Simulation summary

Within DFT-r2SCAN, Al4SiGe3O14 (R-3m) is found to have a lowest zone-centre optic mode frequency (negative when imaginary) of -249.8 cm^-1, an average high-frequency dielectric constant of 3.627, a n_avg (long-wavelength limit, mean over directions) of 1.905 and a birefringence Δn (ne − no) of 0.022. Within WC, MgTiRhAl (F-43m) is found to have an effective mass of electrons of 1.32 m_e. Within DFT-r2SCAN, BaIrCl6 (R-3m, #166) is found to have a calculated band-gap energy of 0.0 eV. Hf2N2AtBr (C2/c) was studied in vdW-DF2, where its harmonic average of the effective mass of holes over crystal directions equals 0.488 m_e and its ΔE_mix vs. Pmmn HfNAt and Pmmn HfNBr equals -7.817 meV atom⁻¹. Within SevenNet-l3i5 (machine-learned potential), CrP (chromium phosphide) (Cmcm, #63) (remark: without LO-TO splitting) is found to have a top zone-centre optical mode of 383 cm^-1. In experiments on unstrained HgSe (F-43m), the band gap is 0.0 eV (zero-gap material). Within DFT-r2SCAN, HgSe (mercury selenide) (P3_221, #154) (-2.25% uniaxial strain along [1-100]) (remark: doubtful: two programs disagree under PBEsol) is found to have a calculated band-gap energy of 1.3 eV. LiBaSeH (P4/nmm, #129) was studied in r2SCAN+D4, where its harmonic average of the effective mass of holes over crystal directions equals 0.539 m_e. Within HISS, BaPt2Zn2 (I4/mmm, #139) (remark: without LO-TO splitting) is found to have a top zone-centre optical mode of 167 cm^-1. When W (Im-3m) is measured, the product of resistivity and mean free path is 10.1 10⁻¹⁶ Ω m² (film, by Fuchs' model, Fuchs-Sondheimer fit of resistivity against thickness). When unstrained W (Im-3m) is measured, the plasma energy is 6.2 eV (295 K, Drude fit) and the plasma energy is 6.41 eV (Drude fit by eye to infrared optical constants). Within r2SCAN+rVV10, alpha-tungsten (-0.5% uniaxial strain along [111]) is found to have a DOS within ~0.2 eV of EF of 0.398 states/eV per atom, a mean Fermi velocity ⟨vF⟩ of 8.739 10⁵ m/s, a directionally averaged bare plasma frequency of 7.710 eV, a Drude plasma frequency for light polarized in the basal plane of 7.696 eV, a bare c-axis plasma frequency ωp,c of 7.738 eV and a ρ × λ (directional average) of 8.622 10⁻¹⁶ Ω m². B2 TiCo (Pm-3m, #221) (+2.25% shear strain between [001] and [110]) was studied in DFT (LDA), where its DOS within ~0.2 eV of EF equals 1.327 states/eV per atom, its mean Fermi velocity ⟨vF⟩ equals 3.244 10⁵ m/s and its maximum local spin moment equals 0.000 μB. Within DFT-r2SCAN, K2BaSrI6 (R3, #146) (-0.5% biaxial strain in the (0001) plane) is found to have a lattice constant a of 8.707 Å, a c of 23.06 Å, a crystal density of 3.503 g/cm^3, an average distance from each atom to its closest neighbor of 3.350 Å, a distance from barium to the closest atom in its first coordination shell of 3.422 Å and a longest Ba bond length in the first coordination shell of 3.480 Å. Ba4N2HI (R-3m) was studied in MACE-MPA-0 (machine-learned potential), where its heat of formation equals -0.8 eV per atom.